Computed values

r²SCAN-L gives HgCd$_{2}$MgTe$_{4}$ (P3m1) a volume per atom of 35 Å³/atom. HSE06 predicts that CoFeNb$_{10}$ (I4/mmm) has a volume per atom of 17 Å³/atom. LDA gives YCuZnAl (R3m) a volume per atom of 17 Å³/atom. r2SCAN gives ordered AlP$_{0.5}$Sb$_{0.5}$ (P3m1) (-1.5% [11-20] uniaxial strain) a volume per atom of 25 Å³/atom. When unstrained CrB4 (Immm) is measured, the volume is 7.45 Å³/atom (diffraction). PBEsol gives CrB$_{4}$ (Immm) (-1.6% biaxial strain parallel to (001)) a volume per atom of 7 Å³/atom. PBEsol gives ZrTa$_{2}$Mg (P4mm) a volume per atom of 19 Å³/atom. PBEsol predicts that monoclinic GaAlIn2As2Sb2 (#6) (under biaxial strain of -1.5% in the (001) plane) has a volume per atom of 28 Å³/atom. Experimentally, CoO (Fm-3m) has a volume of 9.68 Å³/atom (diffraction). SevenNet-l3i5 (machine-learned potential) gives CoO (Cmc21) (remark: doubtful: it relaxed to a cell whose proportions differ from the given one's by over 8%) a volume per atom of 12 Å³/atom. TM predicts that YZrB4 (P6/mmm) (1 + 1 superlattice) has a volume per atom of 11 Å³/atom. PBEsol predicts that CoIrRuNb (Pmmm) has a volume per atom of 14 Å³/atom. PBEsol gives Ga$_{2}$ZnAgTi$_{2}$ (P-6m2) (12 GPa) a volume per atom of 14 Å³/atom. rigid-ion Morse (force field) gives SnZn$_{4}$GeO$_{8}$ (F-43m) a volume per atom of 11 Å³/atom. vdW-DF-cx predicts that AlGaNbTi (Pmmm) has a volume per atom of 16 Å³/atom. GFN1-xTB (tight binding) gives Ni$_{3}$CoSi$_{8}$ (Pm-3m) (-1.5% [110] uniaxial strain) a volume per atom of 14 Å³/atom. r²SCAN+rVV10 predicts that Sn6SiS4O4 (F-43m) has a volume per atom of 21 Å³/atom. PBEsol predicts that FrK3Cl4 (Cmmm) has a volume per atom of 34 Å³/atom.